In experiments on bulk GeO2 (rutile, P42/mnm), the band gap is 4.6 eV (single crystal, spectroscopic ellipsometry). With DFT-PBEsol, we obtain for rutile germanium dioxide(101) [P4$_2$/mnm, No. 136] (9.7 Å film) a theoretical bandgap of 1.7 eV. With PET-OMat-S (machine-learned potential), we obtain for Hg2In3GaSe8 [C2] a Hill-averaged shear modulus G$_H$ of 14.17 GPa, a VRH-averaged elastic modulus E of 35.85 GPa, a maximum zone-centre phonon frequency ω$_{max}$ of the modelled cell of 229.7 cm-1, a ΔE$_{mix}$ vs. I$\bar{4}$ HgIn$_2$Se$_4$ and I$\bar{4}$ HgGa$_2$Se$_4$ of 1.764 meV per atom, a ν (Hill average) of 0.266 and a polycrystalline P-wave velocity of 2.781 km s⁻¹. Calculations on In$_3$Al$_2$NAs$_4$(010) [R3m, No. 160] (8.1 Å film) with DFT-PBEsol yield a surface energy σ of 0.5 J m-2. With PET-MAD-S 1.6 (machine-learned potential), we obtain for a neutral P vacancy in Pt10AuAlP2 [Pmmm] (28-atom cell, from the pure elements) an E$_{form}$ of 2.9 eV.